DFT results

Formula & Space group & Case & Functional & Result & experimental value \\
\hline
Ga3PtY4 & Imm2 & under 1 GPa & DFT (r2SCAN) & lattice constant a 3.949 angstrom; unit-cell edge length b 4.321 angstrom; lattice parameter c 21.71 angstrom; density 6.812 g/cm^3; mean nearest-neighbor separation 2.827 angstrom; smallest first-neighbour distance of platinum 2.771 angstrom & - \\
Ti5S6Te4 & P3m1 & - & rev-vdW-DF2 & mean density of states in a window of roughly ±0.4 eV centred on E_F 0.520 states/eV per atom & - \\
Co3NiV2 & C2 & - & SOGGA11 & volume 12.0 A^3/atom & - \\
Co2Na3O6Sb & C2/m & uud state & DFT (r2SCAN) & largest on-site spin moment 2.664 Bohr magnetons; relative energy vs. the run started with all spins parallel -247.8 meV per Co atom & Co2Na3O6Sb (C2/m): ordered moment 1.79 μB (for Co, 1.5 K, neutron powder diffraction) \\